{"compound": "tetragonal LaYTi2O5S2", "space_group": "I4mm, #107", "method": "r²SCANh", "computed minimum direct band gap [eV]": 1.81, "computed band gap with SOC [eV]": 1.74, "density ρ [g/cm3]": 4.58}
{"compound": "Cd2Se3S", "space_group": "Cm", "method": "HSE", "computed minimum direct band gap [eV]": 2.16}
{"compound": "tetragonal silicon disulfide (SiS2)", "space_group": "I-42d, #122", "method": "HSE", "computed minimum direct band gap [eV]": 3.98, "density ρ [g/cm3]": 2.00, "energy relative to the most stable decomposition products [meV/atom]": 45, "experimental value": "SiS2 (Ibam): density 2 g/cm³"}
{"compound": "B6As", "space_group": "R-3m", "method": "r²SCAN+rVV10", "computed minimum direct band gap [eV]": 2.95, "experimental value": "B6As (R-3m): smallest direct gap 3.46 eV (film, room-temperature spectroscopic ellipsometry)"}